[WC] hawleyite (CdS), biaxially strained by +2% in the (111) plane: cell volume per atom = 25.4 Å³ per atom [expt.: unstrained CdS (F-43m): volume 24.81 Å³/atom (diffraction)]